{"compound": "Cd2SeTe", "space_group": "R3m", "method": "r2SCAN", "remark": "without LO-TO splitting", "highest phonon wavenumber at q = 0 (without LO–TO splitting) [1/cm]": 174}
{"compound": "wurtzite CdS", "space_group": "P6_3mc", "method": "PBE+D3(BJ)", "remark": "without LO-TO splitting", "highest phonon wavenumber at q = 0 (without LO–TO splitting) [1/cm]": 295, "measured": "CdS (F-43m): highest zone-centre phonon = 246 cm⁻¹ (film, 4.1 nm, 100 K, in situ resonant Raman)"}